* La8PtAu2, (110) film, about 10 Å thick (on the ordered crystal's own axes), with Lu for the outermost La: PBEsol work function 3.06 eV
* orthorhombic La7Sr [Immm, orthorhombic]: PBEsol density of states within about 0.2 eV of the Fermi level 1.559 states/eV per atom
* triclinic Ca3Sr2Ba2 [P-1, triclinic]: PET-OMAD-S (machine-learned potential) lowest optical phonon at the zone centre (negative if imaginary) 32.64 cm⁻¹
* CaRhGeSi2 [I4mm]: HSE06 (remark: doubtful: it includes the strain energy of another functional's geometry) formation energy -0.64 eV/atom
* RuRh3 [P63/mmc], (0001) surface, 8.6 Å film: r2SCAN surface energy 2.33 J/m2
* tetragonal Mn4CaGe6 [I-42m, tetragonal]: HSEsol density of states within about 0.4 eV of the Fermi level 0.411 states/eV per atom, spin polarisation near the Fermi level -6.45 %, largest spin moment on one atom 2.934 μB
* Na3InP2O8 [C2/m], N substituting for O (site 3 of 3), 1 in 24: HSE06 lattice constant a 8.702 Å, lattice constant b 5.504 Å, lattice constant c 7.055 Å, mean distance from the doped site to its nearest neighbour 1.647 Å, change in volume per atom 0.802 %
* tetragonal Cu4Au [I4/mmm, tetragonal]: OFR2 (remark: doubtful: it includes the strain energy of another functional's geometry) formation energy 0.01 eV/atom
* Zr2TiSn2Se10 [C2/m], neutral Ti-on-Zr antisite, 30-atom cell: GW (G₀W₀@r2SCAN) computed widest gap near the Fermi level 0.812 eV, computed gap between filled and empty levels 0.812 eV
* Sr3SSe2 [P-3m1]: DSH computed widest gap near the Fermi level 3.963 eV, computed gap between filled and empty levels 3.963 eV
* hexagonal Zn3Ti(0001) surface [P63/mmc, hexagonal], 4.3 Å thick layer: HSE06 work function 4.45 eV
* trigonal GeSi5C2 [P3m1, trigonal], S_{C} center (next to 4 Si), 1 in every 8 substituted: HSE06 (remark: doubtful: it includes the strain energy of another functional's geometry) substitution energy -0.80 eV
* monoclinic HgO (mercuric oxide) [C2/c, monoclinic]: rev-vdW-DF2 volume 16.7 Å³/atom [observed: HgO (Imm2): volume 16.13 Å³/atom (diffraction)]
* tetragonal PdK3H5 [P4/mbm, tetragonal], Sr_{K} center (10-fold site), 1 in every 12 substituted: r2SCAN (remark: doubtful: the moment doesn't fit the electron count, so bands are partly filled on this k-mesh) computed widest gap near the Fermi level 3.071 eV, computed gap between filled and empty levels 0.000 eV
* tetragonal Ir2SrSi2(100) surface [P4/nmm, tetragonal], 4.1 Å thick layer: r2SCAN surface energy 1.35 J/m2
* cubic ZrNH(110) surface [F-43m, cubic], 7.0 Å thick layer: r2SCAN+SOC (remark: doubtful: it includes the strain energy of another functional's geometry) surface energy 1.40 J/m2
* orthorhombic Cd2KF5 [Immm, orthorhombic], H_{i}[0] center, supercell size: 32 atoms: HSE06 computed widest gap near the Fermi level 4.750 eV, computed gap between filled and empty levels 0.000 eV
* monoclinic Al6Ga2As5Sb3 [Cm, monoclinic], V_{Sb}[0] center (site 1 of 3), supercell size: 48 atoms: HSE06 (remark: doubtful) net spin moment of the cell 1 μB
* rhombohedral LaBaTe2(11-20) surface [R-3m, rhombohedral], 7.0 Å thick layer: PBEsol work function 2.73 eV
* EuMoO4 [C2/c], S substituting for O, 1 in 16: HLE17 (remark: doubtful) net spin moment of the cell 0.000 μB, largest spin moment on one atom 6.486 μB
* monoclinic Ni3FeP2 [C2/c, monoclinic], V_{P}[0] center, supercell size: 24 atoms: r2SCAN (remark: doubtful) density of states within about 0.4 eV of the Fermi level 0.533 states/eV per atom, spin polarisation near the Fermi level -16.02 %, net spin moment of the cell 3.861 μB, largest spin moment on one atom 2.487 μB
* trigonal CdPb2Se2Te(11-20) surface [P-3m1, trigonal], 8.6 Å thick layer: WC (remark: doubtful: it includes the strain energy of another functional's geometry) surface energy 0.31 J/m2
* hexagonal Ni2BaGe [P63/mmc, hexagonal]: LDA computed band gap 0.00 eV
* tetragonal LiNi2Zr2 [P4/mbm, tetragonal]: r2SCAN volume 16.6 Å³/atom
* monoclinic Sn4Ge5Si7 [Cm, monoclinic], Ge_{Si}[0] center (site 3 of 7), supercell size: 32 atoms: r2SCAN density of states within about 0.4 eV of the Fermi level 0.052 states/eV per atom
* tetragonal In3Ni(100) surface [P42/mnm, tetragonal], 13.5 Å thick layer: HSE06 computed band gap 0.00 eV
* rhombohedral Sn3Au2 [R-3c, rhombohedral], Cd_{Au} center, 1 in every 12 substituted: HSE06 density of states within about 0.4 eV of the Fermi level 0.374 states/eV per atom
* tetragonal NiPd2Co2Fe5 [P4/mmm, tetragonal], Cr_{Fe} center (next to 4 Co, 4 Fe and 4 Pd), dopant: Cr, 4%: PBEsol (remark: doubtful) lattice constant a 2.641 Å, lattice constant c 16.98 Å, mean distance from the doped site to its 12 nearest neighbours 2.573 Å, change in volume per atom -0.014 %
* monoclinic PbSrBa2Se4 [P2/m, monoclinic]: GW (G₀W₀@r2SCAN) computed widest gap near the Fermi level 3.228 eV, computed gap between filled and empty levels 3.228 eV
* monoclinic Al2Cu2Se3Te [C2, monoclinic]: evGW@r2SCAN computed widest gap near the Fermi level 1.976 eV, computed gap between filled and empty levels 1.976 eV
* YInGeS4 [P21], Br substituting for S (site 1 of 4), 1 in 16: HSE06 computed widest gap near the Fermi level 0.976 eV, computed gap between filled and empty levels 0.976 eV, net spin moment of the cell 1 μB, largest spin moment on one atom 0.225 μB
* monoclinic Cd2Zn2HgSTe4 [C2, monoclinic]: HSE06 computed band gap 1.44 eV